Computed values

In the lab, unstrained InGaP2 (alloy, F-43m) shows a highest zone-centre phonon of 372 cm⁻¹ (infrared transmission).
Task: estimate the GFN1-xTB (tight binding) result for InGaP2 [P3m1] (+1.2% biaxial strain in the (0001) plane) (remark: without LO-TO splitting).
Answer: top optical phonon 334 cm-1